- CsCl-type cobalt aluminide: HSE06+D3 (remark: in its own antiferromagnetic order) net moment 0.0 μB per atom
- B2 nickel titanium: PBEsol energy of formation -0.4 eV per atom [expt.: formation enthalpy = -62.19 kJ/mol (solution calorimetry in liquid Al)]
- osmium sesquisilicide in Pbcn: revPBE energy of formation -0.4 eV per atom [expt.: formation enthalpy = -49.5 kcal/mol (298 K)]
- tetragonal BaO2 in I4/mmm: HSE06 calculated band gap 3.7 eV
- ε-iron monosilicide: revTPSS longitudinal speed of sound 8.46 km/s, transverse speed of sound 5.04 km/s, Debye temperature 755 K [expt.: Debye temperature = 680 K (B20, from elastic constants)]
- plattnerite (lead(IV) oxide): MS2 volume 14 Å³ per atom [expt.: volume = 13.87 Å³/atom (diffraction)]
- EuO in Fm-3m: optB88-vdW elastic constant C33 220 GPa, elastic constant C44 55.0 GPa, elastic constant C66 55.0 GPa [expt.: C44 = 54.2 GPa (78 K)]
- sinoite (disilicon dinitride oxide): revTPSS volume 12 Å³ per atom [expt.: volume = 11.70 Å³/atom (diffraction)]
- manganese bismuth telluride in R-3m: r²SCAN0, Reuss's bound, as under hydrostatic pressure bulk modulus 20 GPa
- rock salt rubidium bromide in Fm-3m: HSE06 volume 42 Å³ per atom [expt.: volume = 40.65 Å³/atom (diffraction)]
- Ba2YTaO6 in Fm-3m, on the r2SCAN+D4 structure: r²SCAN (remark: of the electrons alone, at long wavelengths) refractive index 2.06, birefringence 0.000
- thallium lead iodide in Cmcm: PBE lattice constant a 4.694 Å, lattice constant b 15.489 Å, lattice constant c 11.996 Å [expt.: a = 4.625, b = 14.885, c = 11.857 Å (diffraction, on the paper's own axes)]